SiSe2 [Ibam]
functional: PET-MAD-S 1.6+D3(BJ) (machine-learned potential)
E_form: -0.50 eV atom⁻¹
experiment: formation enthalpy -180 kJ/mol, or -0.61 eV/atom (298 K, thermochemical tables)

Hf₃S₅Se [No. 8]
functional: PBE+D3(BJ)
E_form: -1.63 eV atom⁻¹

HfGe2SiO8 [Pmmm]
functional: PBEsol
E_form: -2.37 eV atom⁻¹

Ge₂Sb₂Se₅ [No. 164]
functional: LDA
remark: doubtful: it includes the strain energy of another functional's geometry
E_form: -0.24 eV atom⁻¹

Rb₄IrCuC₄ [No. 164]
functional: PBE
remark: doubtful: it includes the strain energy of another functional's geometry
E_form: 0.15 eV atom⁻¹

SrAl₂Si₂ [No. 164]
functional: PBEsol
E_form: -0.30 eV atom⁻¹

3R-NbS₂ [No. 160]
functional: LDA
remark: doubtful: it includes the strain energy of another functional's geometry
E_form: -1.24 eV atom⁻¹
experiment: NbS2 (phase not stated): formation enthalpy -356 kJ/mol, or -1.23 eV/atom (298.15 K)

TaRhTe4, sheet
functional: PBE
E_form: -0.40 eV atom⁻¹

Pb₁₂S₁₀TeSe [No. 12]
functional: PET-MAD-S 1.6 (machine-learned potential)
E_form: -0.68 eV atom⁻¹

LaYAl2O6 [I-42m]
functional: vdW-DF-cx
remark: doubtful: it includes the strain energy of another functional's geometry
E_form: -3.58 eV atom⁻¹

AuInSe₂ [No. 160]
functional: PBEsol
E_form: -0.23 eV atom⁻¹

Co₃NiB₂ [No. 42]
functional: PBE
E_form: -0.23 eV atom⁻¹